DFT results

- lead cadmium sulfide (Pb3CdS4) [#166]: SevenNet-0 (machine-learned potential) volume 25.4 Å3/atom
- tin lead silicide (SnPbSi6) [#111]: GGA-PBE volume 24.4 Å3/atom
- ordered Cd0.2Zn0.8Se [#119], -2% biaxial strain in the (100) plane: PET-OMAD-S (machine-learned potential) volume 22.9 Å3/atom
- C3Hf2Si3Sn2 [#160]: r²SCAN volume 16.4 Å3/atom
- BC2N [#17], at 6 GPa: vdW-DF2 volume 6.2 Å3/atom
- B3N2P [#8]: GGA-PBEsol volume 7.6 Å3/atom
- rock-salt HfN [Fm-3m]: vdW-DF-cx volume 11.5 Å3/atom [experiment: volume = 11.53 Å³/atom (diffraction)]
- RuIr [P4/mmm]: GGA-PBE volume 14.1 Å3/atom
- scandium aluminum arsenide (ScAlAs2) [#123]: r2SCAN+rVV10 volume 19.6 Å3/atom
- Hg2PbSSe2 [#164]: r²SCAN volume 24.4 Å3/atom
- InAlO3 [R-3c]: SevenNet-l3i5 (machine-learned potential) volume 10.3 Å3/atom
- B2 WMo [Pm-3m], -1.5% uniaxial strain along [111]: GGA-PBE volume 15.9 Å3/atom
- GeO6Si2 [#5]: rigid-ion Morse (force field) volume 13.7 Å3/atom
- zinc indium sulfide (Zn3In2S6) [#156], +3.6% biaxial strain in the (0001) plane: PBE+D3(BJ) volume 22.1 Å3/atom [experiment: unstrained Zn3In2S6 (P3m1): volume = 22.29 Å³/atom (diffraction)]
- ordered Sn0.5Si0.5C [#160]: PBEsol+D3 volume 13.1 Å3/atom
- zinc-blende InAs [F-43m], -0.75% uniaxial strain along [111]: LDA volume 27.3 Å3/atom [experiment: unstrained InAs (F-43m): volume = 27.79 Å³/atom (diffraction)]